Calculated properties

According to DFT-PBEsol, O3 Pb1 Ru1 in Pm-3m (under an applied pressure of 7.5 GPa) has an average volume per atom of 11.7 Å^3/atom. According to PET-MAD-S 1.6 (machine-learned potential), Hg1 Se2 Zn1 in P3m1 (-1% isotropic strain within the (0001) plane) has an average volume per atom of 25.7 Å^3/atom. According to DFT-PBEsol, Sc3InN4 in I4/mmm has an average volume per atom of 11.5 Å^3/atom. At the DFT-PBE level, Fe1 Ni6 Pt1 in Fm-3m (-2% isotropic strain within the (111) plane) shows an average volume per atom of 11.4 Å^3/atom. At the PET-OMat-S (machine-learned potential) level, AlSb in F-43m shows an average volume per atom of 30.2 Å^3/atom. Experimentally, it has a volume of 28.86 Å³/atom (diffraction). According to optB88-vdW, graphite (C) in P63/mmc has an average volume per atom of 8.7 Å^3/atom. Experiment gives it a volume of 8.82 Å³/atom (diffraction). According to r2SCAN+D3(BJ), cubic perovskite LaAlO<sub>3</sub> has an average volume per atom of 10.8 Å^3/atom. When it is measured, the volume is 11.11 Å³/atom (diffraction). At the DFT-PBEsol level, Se8 Si1 Sn3 in Cmmm (under an applied pressure of 1 GPa) shows an average volume per atom of 24.8 Å^3/atom.